Computed values

Within SevenNet-0 (machine-learned potential), CaSn$_3$Ta$_4$O$_{14}$ (R$\bar{3}$m) is found to have an atomic volume of 14 A^3/atom.

When HfSiSe (P4/nmm) is measured, the volume is 18.27 Å³/atom (diffraction). HfSiSe (hafnium silicon selenide) (P4/nmm) was studied in PET-OMAD-S+D3(BJ) (machine-learned potential), where its atomic volume equals 17 A^3/atom.

As measured, Cs3Sb2Br9 (P-3m1) has a volume of 37.80 Å³/atom (diffraction). Cs3Sb2Br9 (P-3m1) was studied in DFT-PBEsol, where its atomic volume equals 37 A^3/atom.

Within MACE-MPA-0 (machine-learned potential), Ir$_2$PdNiGe$_4$ (Pm) is found to have an atomic volume of 15 A^3/atom.